First-principles data

Q: What does r2SCAN+rVV10 give for a tetragonal CuN$_{3}$(112) slab (I4$_{1}$/amd) (remark: perhaps lowered by a distortion)?
A: The E$_{surf}$ is 0.30 J/m^2.

Task: estimate the GGA-PBEsol result for trigonal Ni$_{2}$BeSi$_{2}$ (P-3m1).
Answer: G-modulus 101 GPa and elastic modulus 256 GPa

Q: What does r²SCAN give for CaLa2Al2O7 (I4/mmm) (temperature: 300)?
A: The lattice thermal conductivity along the c axis at 300 K (BTE, r2SCAN) is 3.94 W/mK.

Q: What does r²SCAN give for Lu3ZrN4 (C2/m)?
A: The G-modulus is 164 GPa and the elastic modulus is 390 GPa.

Q: What does HSE give for NASICON-type MnTi$_{4}$(PO$_{4}$)$_{6}$?
A: The calculated direct band gap is 4.11 eV.

Q: What does r²SCAN give for an orthorhombic HfVMo(110) slab (Imma)?
A: The E$_{surf}$ is 2.68 J/m^2.

Task: estimate the r²SCAN result for orthorhombic VMn$_{2}$Co$_{3}$Ge$_{2}$Si (Amm2).
Answer: magnetic moment 1.38 Bohr magnetons per atom

Q: What does r²SCAN give for orthorhombic CeTiN$_{2}$ (Pmmn)?
A: The mean atomic volume is 13.1 Å^3/atom.

Q: What does r²SCAN give for hexagonal OsB?
A: The density ρ is 16.18 g/cm^3, the atomization energy per atom is 7.42 eV/atom and the electronic DOS g(E$_{F}$) is 0.237 per eV per atom.

Task: estimate the r2SCAN+rVV10 result for rhombohedral SrPo$_{2}$O$_{2}$(BO$_{3}$)$_{2}$ (R-3m).
Answer: magnetic moment 0.00 Bohr magnetons per atom

Task: estimate the HSE result for trigonal Pd$_{3}$As$_{2}$Se$_{8}$ (P-3m1).
Answer: calculated direct band gap 1.05 eV

Task: estimate the HSE06, without spin-orbit coupling result for monoclinic Al$_{32}$O$_{47}$ (C2) (wavelength: 193, thickness: 2000, diameter: 50, bias: 3, gap: HSE06, bands: semilocal, electron mobility: 219, hole mobility: 1.7) (remark: with an input set by hand).
Answer: calculated photodiode E$_{g}$ 4.84 eV

Task: estimate the DFT-LDA result for LaOTe (P4/nmm).
Answer: mean atomic volume 21.9 Å^3/atom

Q: What does r²SCAN give for normal spinel Mg$_{2}$SnO$_{4}$ (temperature: 300)?
A: The lattice thermal conductivity along the c axis at 300 K (BTE, r2SCAN) is 27.66 W/mK and the relative increase in r²SCAN κ$_{lat}$ at T = 300 K on removing phonon-isotope scattering is 4.8 %.

Task: estimate the r²SCAN result for rock-salt LaTe (Fm-3m).
Answer: mean atomic volume 34.2 Å^3/atom
In experiments on it, the volume is 32.91 Å³/atom (diffraction).

Task: estimate the HSE result for SiB2O5 (C2).
Answer: calculated bandgap energy 8.37 eV

Task: estimate the r2SCAN+rVV10 result for a tetragonal La$_{2}$O$_{2}$Te(102) slab (I4/mmm).
Answer: E$_{surf}$ 0.94 J/m^2

Task: estimate the r²SCAN result for orthorhombic Sr$_{2}$PdO$_{3}$ (Immm) (carriers: electrons, per-atom: 0.1).
Answer: r2SCAN superconducting T$_{c}$ for n-type doping of 0.1 electrons/atom 0.0 K, anisotropic T$_{c}$ at a doping of 0.1 electrons per atom (r2SCAN) 0.0 K, r2SCAN electron-phonon coupling constant λ at a doping of 0.1 electrons per atom 0.15 and logarithmic moment ω$_{log}$ of the r2SCAN Eliashberg spectral function at a doping level of 0.1 e⁻/atom 36.8 meV

Task: estimate the linear response in r2SCAN result for orthorhombic TcRu (Pmma) (spin-orbit: if heavy).
Answer: EPC constant λ 0.66

Q: What does Boltzmann equation in PET-OMat, on a structure that the potential relaxed and DFT didn't give for Cs3CuBr5 (I4/mcm) (temperature: 300)?
A: The average phonon broadening relative to mode frequency at 300 K from the BTE with a machine-learning force field is 77.71 %.

Q: What does HSE give for monoclinic Cu$_{9}$Sc$_{5}$Se$_{12}$ (Cm)?
A: The calculated direct band gap is 1.46 eV.

Q: What does r2SCAN+rVV10 give for rhombohedral ZnBeSe$_{2}$ (R3m) (temperature: 300)?
A: The r2SCAN-BTE phonon thermal conductivity at 300 K, maximised over all directions is 24.97 W/mK, the mean κ$_{lat}$ at 300 K with no phonon–isotope scattering (r2SCAN phonon BTE) is 25.69 W/mK, the Γ$_{4ph}$/Γ$_{total}$ of heat-carrying phonons at 300 K (r2SCAN, BTE) is 11.1 %, the r2SCAN BTE mean free path Λ$_{50}$ at 50% thermal conductivity accumulation at 300 K is 110.4 nm, the κ$_{L}$ along a at 300 K (BTE, r2SCAN) is 24.97 W/mK and the κ$_{lat}$,b (300 K, BTE, r2SCAN) is 24.97 W/mK.

Q: What does r²SCAN give for monoclinic B$_{2}$P$_{2}$O$_{7}$F$_{2}$ (C2)?
A: The heat of formation is -2.55 eV/atom.

Task: estimate the r²SCAN result for rhombohedral NaSiB$_{3}$ (R-3m).
Answer: heat of formation -0.15 eV/atom